- LiCrO<sub>2</sub> (C2/m): DFT (r2SCAN) maximum spin magnetic moment on a single atom 2.775 μ_B [lab value: LiCrO2 (R-3m): ordered moment = 2.68 μB (for Cr, give or take 0.13)]